DFT results

* PbAl2HfO6 in P4/mmm, constrained to the BaAl2HfO6 lattice: PW91 calculated direct band gap 2.989 eV
* LaYNb2O8 in C2, +1.12% [001]/[010] shear strain: HSE06@PBE calculated direct band gap 5.765 eV
* ilmenite-type magnesium metasilicate: PBE calculated direct band gap 5.934 eV [lab value: MgSiO3 (enstatite, Pbca): band gap 8.8 eV (300 K, normal-incidence specular reflectance)]
* ordered Al0.5In1.5O3 in R3, -2.4% equibiaxial strain in (11-20), other strain components zero: PBE calculated direct band gap 1.942 eV
* ordered W0.5Mo0.5Te2, sheet, both in-plane lattice constants changed by -2.4%: HSE06@PBE calculated direct band gap 1.693 eV
* Hf2PdPtGeSi in Pmm2: GLLB-SC calculated direct band gap 0.942 eV
* HfTiSi2O8 in Pmmm, ε_biax = -3% in the (010) plane: GLLB-SC calculated direct band gap 3.414 eV
* ordered In0.5Ga0.5Se in R3m: optB88-vdW (remark: doubtful: the gap is so narrow that the bands may be crossed or inverted) calculated direct band gap 0.126 eV
* cubic lithium bismuthide in Fm-3m, ε_biax = +1.2% in the (001) plane: GW (G0W0@PBE) calculated direct band gap 1.793 eV
* wurtzite SiGe in P63mc: GW (G0W0@LDA) calculated direct band gap 0.851 eV
* Mg2Zn2S3Se in P3m1, constrained to the Cd2Zn2S3Se lattice: PBEsol0 calculated direct band gap 3.396 eV
* InSc3O6 in Pm, under an applied pressure of 8 GPa: vdW-DF-cx calculated direct band gap 2.940 eV
* ordered Ge0.25Si0.75C in P3m1: RPBE+D3(BJ) calculated direct band gap 2.814 eV
* ordered MoS1.5Se0.5 in P3m1, under an applied pressure of 1.5 GPa: HSE06@PBE calculated direct band gap 1.810 eV
* SnSi2GeO8 in C2, +3.6% uniaxial strain along [010]: PBEsol calculated direct band gap 3.415 eV
* KBiTi2O6 in P4/mmm, under an applied pressure of 10 GPa: PBE calculated direct band gap 2.438 eV [lab value: K0.5Bi0.5TiO3 (alloy, P4mm) at ambient pressure: optical gap 3.01 eV (ceramic, direct-gap Tauc plot, UV-visible Tauc plot)]
* Ba2YGaS5 in Cmc2_1, ε_biax = -1% in the (010) plane: HSE06 calculated direct band gap 2.798 eV
* Pb6SSe5 in P2/m: PBE0 calculated direct band gap 1.512 eV
* ordered Ge0.25Si0.75 in P3m1, ε_biax = -2% in the (10-10) plane: PBEsol0 (remark: doubtful: the step to a band edge, which was taken from another method's bands, may not hold here) calculated direct band gap 1.854 eV
* 3R-silver indium oxide: HSE06+D4 calculated direct band gap 2.577 eV [lab value: smallest direct gap 3.0 eV (3-layer polytype, powder, diffuse reflectance)]
* TaVO5 in Pm: SCAN calculated direct band gap 1.596 eV
* AlB3N4 in C2/m: AM05 calculated direct band gap 2.662 eV
* GeWO5 in I4mm, under an applied pressure of 4.5 GPa: PBEsol calculated direct band gap 2.353 eV
* InGaPSb in R3m: r2SCAN0 calculated direct band gap 1.259 eV
* Ba2TiSnO6 in Fm-3m: r2SCAN calculated direct band gap 3.453 eV
* InGaO3 in R3c, +1.5% biaxial strain in the (11-20) plane: PBEsol calculated direct band gap 1.278 eV [lab value: unstrained InGaO3 (β-Ga2O3 type, C2/m): band gap 3.3 eV (approximate)]
* 3C-aluminum nitride: LDA calculated direct band gap 4.174 eV [lab value: AlN (F-43m): smallest direct gap 5.93 eV (film, spectroscopic ellipsometry)]
* tin(II) sulfide (SnS) in Pnma: HSE06 (remark: doubtful: the k-points may have missed a band edge, or a crossing of bands) calculated direct band gap 1.328 eV [lab value: smallest direct gap 1.3 eV (orthorhombic, bulk)]
* NaAg2PS4 in I-42m, uniaxial strain ∥ [001]: -2.4%: HSE06@PBE calculated direct band gap 3.226 eV
* SnGeSiN4 in Pm, +3.6% [010]/[001] shear strain: PBE+D3(BJ) calculated direct band gap 1.551 eV
* Cu2InGaO4 in P-3m1, +2.4% biaxial strain in the (0001) plane, other dimensions held: PBE0 calculated direct band gap 3.307 eV
* ordered Mg0.5Zn0.5O in P4/mmm, ε_biax = -3% in the (001) plane: PBE0@PBE calculated direct band gap 5.466 eV [lab value: Mg0.5Zn0.5O (alloy, P63mc): band gap 4.5 eV (film)]